First-principles data

[LDA] Ta₂ZnSn (space group Pmmm, No. 47), -0.8% biaxial strain in the (001) plane: D(E) averaged from about 0.2 eV below to about 0.2 eV above E_F = 0.547 states/eV per atom
[PET-OMat-S (machine-learned potential)] ScCrInC (space group P6̄m2, No. 187): Hill-averaged shear modulus G_H = 59.99 GPa, Young's modulus E in the Hill approximation = 148.5 GPa, stiffness matrix element C11 = 187.3 GPa, stiffness matrix element C12 = 74.24 GPa, stiffness matrix element C13 = 34.66 GPa, stiffness matrix element C33 = 189.2 GPa
[SevenNet-l3i5 (machine-learned potential)] Cu₂ScAlO₄ (space group P3̄m1, No. 164): bulk modulus B = 148 GPa
[PBEsol] D0a NbNi₃, -2% biaxial strain in the (001) plane: D(E) averaged from about 0.2 eV below to about 0.2 eV above E_F = 0.642 states/eV per atom
[PBE] smithsonite (ZnCO3) (space group R-3c), +3% biaxial strain in the (10-10) plane: average volume per atom = 10.1 Å3/atom [experiment: unstrained ZnCO3 (R-3c): volume = 9.39 Å³/atom (diffraction)]
[WC] O3-KCrS₂, spins alternating (10-11) planes (remark: doubtful: it includes the strain energy of another functional's geometry): E − E(FM start) = 46.90 meV per Cr atom
[r²SCAN] SnCrO3 (space group P21/m): maximum spin magnetic moment on a single atom = 2.900 μB
[PBE] CdF2 (space group P42/mnm), -1.2% biaxial strain in the (001) plane: effective mass of electrons = 0.42 m_0 [experiment: unstrained CdF2 (Fm-3m): electron mass = 0.4 m_e]
[HSE06@PBE] K2BiCPO7 (space group P21/m), +4.5% uniaxial strain along [100], other dimensions held: computed E_gap = 5.37 eV
[PBE] HfSi₃O₈ (space group Fmm2, No. 42): effective mass of electrons = 0.99 m_0
[MACE-MPA-0 (machine-learned potential)] GeP₂Se₄ (space group I4̄m2, No. 119): formation energy = 0.10 eV atom⁻¹
[PBE+D3(BJ)] HfPtSe₄ (space group P2/m, No. 10), -1.5% biaxial strain in the (100) plane: elastic strain energy = 3.824 meV atom⁻¹, mean biaxial stress (tension positive) = -1.735 GPa
[PBE] Cd2HgZn2S5 (space group Cm), +1% uniaxial strain along [010]: a-axis lattice constant = 13.40 Å, b-axis lattice constant = 4.077 Å, lattice parameter c = 9.948 Å, mass density = 5.020 g cm⁻³, avg. NN distance r_NN = 2.443 Å, minimum distance from Zn to its nearest neighbors = 2.353 Å
[GW (G0W0@PBE)] MgZn₂SSe₂ (space group P3m1, No. 156): computed smallest valence-to-conduction band gap at the same k-point = 2.724 eV
[PBE] ordered CdSe₀.₂Te₀.₈ (space group R3m, No. 160), -0.8% biaxial strain in the (0001) plane: average volume per atom = 34.9 Å3/atom
[rigid-ion Morse (force field)] BaAl₂ZrO₆ (space group Imm2, No. 44) (remark: without LO-TO splitting): top zone-centre optical mode = 857 1/cm
[PBE+D3(BJ)] InAg₃O₂ (space group Cmce, No. 64), -1.5% biaxial strain in the (100) plane: D(E) averaged from about 0.4 eV below to about 0.4 eV above E_F = 0.112 states/eV per atom
[PBEsol] ScTiO₃ (space group R3̄c, No. 167) (remark: doubtful): formation energy = -3.14 eV atom⁻¹
[PBE] Zn₃SeTe₂ (space group I4/mmm, No. 139) (remark: doubtful: it includes the strain energy of another functional's geometry): formation energy = -0.22 eV atom⁻¹
[PET-OMat-S (machine-learned potential)] rocksalt HfN (space group Fm3̄m, No. 225): relative energy vs. the P63/mmc polymorph = -30.87 meV atom⁻¹
[LDA] InBPAs (space group R3m, No. 160) (remark: without LO-TO splitting): top zone-centre optical mode = 729 1/cm
[GFN1-xTB (tight binding)] AlAs (space group Pa3̄, No. 205): bulk modulus B = 67 GPa [experiment: AlAs (F-43m): bulk modulus = 75.3 GPa]
[PBEsol] ordered MnTe₀.₅Se₀.₅ (space group R3̄m, No. 166): maximum spin magnetic moment on a single atom = 3.880 μB
[MACE-MPA-0 (machine-learned potential)] Ni (space group P6₃/mmc, No. 194): lowest optical phonon frequency at Γ (imaginary shown as negative) = 100.4 1/cm